Simulation summary

Compound; Space group; System; Method; Computed lowest direct band-gap energy E_dir [eV]; measured
RhTeCl; C2/m, No. 12; 2D form, 2 layers; r2SCAN+rVV10; 1.139; bulk RhTeCl (C2/m): band gap = 0.7 eV (295 K, transmission EELS excitation onset)